Calculated properties

PBE run on CdTlAg4La2 (P4/mmm, No. 123) (remark: without LO-TO splitting) finished: top optical phonon = 130 cm-1
PBE+D3(BJ) run on TaS2 (P-3m1), on the lattice of HfS2 (remark: without LO-TO splitting) finished: top optical phonon = 335 cm-1; vs measured: unstrained TaS2 (2H, P63/mmc): highest zone-centre phonon = 404 cm⁻¹ (single crystal, 300 K, Raman spectroscopy)
PBEsol run on Zn6HfSrGe3 (P-6, No. 174), +1.6% equibiaxial strain in (0001), other strain components zero finished: density of states within about 0.4 eV of the Fermi level = 0.283 states/eV per atom, energy relative to the unstrained cell = 5.260 meV/atom, mean in-plane stress, positive in tension = 2.908 GPa
r2SCAN run on ordered GeS0.25Se0.75 (P4/mmm, No. 123) finished: volume = 21.5 Å³/atom
PBE run on Ga3AlAs4 (Pm) finished: volume = 23.9 Å³/atom
PBEsol run on Cu3PSb (P-6m2, No. 187), in the unit cell of Cu3PAs finished: mean distance to the nearest neighbour = 2.227 Å, mean distance from the Sb site to its 6 nearest neighbours = 2.521 Å
PBEsol run on ScInAlN3 (I4mm), +2% uniaxial strain along [110] finished: volume = 11.0 Å³/atom
PBE run on tetragonal zirconia, P = 5 GPa finished: calculated band gap = 4.07 eV; vs measured: ZrO2 (tetragonal, P42/nmc) at ambient pressure: band gap = 5.8 eV
PET-OMat-S (machine-learned potential) run on tantalum pentoxide (Pmmn, No. 59) finished: volume = 14.1 Å³/atom; vs measured: Ta2O5 (Pmmm): volume = 12.73 Å³/atom (diffraction)
MACE-MPA-0+D3(BJ) (machine-learned potential) run on SnSb2O6 (R3) (remark: without LO-TO splitting) finished: top optical phonon = 685 cm-1
PBE+D3(BJ) run on Si2CGe (P3m1, No. 156) finished: energy of formation = 0.35 eV/atom
GLLB-SC run on ordered SnZr0.5Ti0.5O3 (Pmm2, No. 25) finished: calculated smallest direct gap = 3.099 eV
SCAN run on cubic lead scandium niobate (Fm-3m, No. 225) finished: mean electron mass = 0.28 m_e
optB88-vdW run on hexagonal zinc indium sulfide (P63mc, No. 186) (remark: doubtful: the gap is so narrow that the bands may be crossed or inverted) finished: calculated band gap = 0.14 eV; vs measured: band gap = 2.46 eV (powder, diffuse reflectance)
PBEsol run on CrIn6O12 (R-3, No. 148) finished: density = 6.824 g/cm³, mean distance to the nearest neighbour = 1.982 Å, lattice constant a = 9.385 Å, lattice constant c = 8.928 Å, mean distance from the Cr site to its 6 nearest neighbours = 1.847 Å
PBEsol run on ordered In1.5Al0.5O3 (R3, No. 146) finished: lowest optical phonon at the zone centre (negative if imaginary) = 132.3 cm⁻¹
PBEsol run on TaTiCN (P3m1, No. 156) finished: resistivity times mean free path, ρλ (in the basal plane) = 8.753 10⁻¹⁶ Ω m², resistivity times mean free path, ρλ (along c) = 13.92 10⁻¹⁶ Ω m²
PET-MAD-S 1.6 (machine-learned potential) run on ordered TiGe0.5Si0.5 (C222, No. 21) finished: lowest optical phonon at the zone centre (negative if imaginary) = -132.4 cm⁻¹
MACE-MPA-0 (machine-learned potential) run on ordered Mg0.25Zn0.75S0.75Te0.25 (P3m1, No. 156), under uniaxial strain of -1.5% in the [11-20] direction finished: lowest optical phonon at the zone centre (negative if imaginary) = 38.31 cm⁻¹
PBE run on hcp copper (P63/mmc, No. 194) finished: density of states within about 0.2 eV of the Fermi level = 0.332 states/eV per atom, mean Fermi velocity = 9.613 10⁵ m/s, shear modulus (Hill average) = 49.56 GPa, Young's modulus (Hill average) = 132.8 GPa, elastic constant C11 = 209.8 GPa, elastic constant C12 = 118.1 GPa; vs measured: Cu (Fm-3m): shear modulus = 48 GPa (bulk), Young's modulus = 117 GPa (bulk material)
HSE06@PBE run on ordered Ga0.75Al0.25P0.5As0.5 (Pm, No. 6), +1.6% equibiaxial strain in (001) finished: calculated smallest direct gap = 1.671 eV
GFN1-xTB (tight binding) run on ordered W0.25Mo0.75Se2 (Pmm2, No. 25), -1.5% equibiaxial strain in (010) (remark: doubtful: it relaxed to a cell whose proportions differ from the given one's by over 8%) finished: volume = 19.2 Å³/atom
PET-MAD-S 1.6 (machine-learned potential) run on silica (P6522, No. 179), under uniaxial strain of +0.75% in the [0001] direction finished: volume = 18.0 Å³/atom; vs measured: unstrained SiO2 (P3121): volume = 12.58 Å³/atom (diffraction)
PET-OMAD-S (machine-learned potential) run on AlGaInP3 (Imm2, No. 44) finished: shear modulus (Hill average) = 36.37 GPa, Young's modulus (Hill average) = 93.85 GPa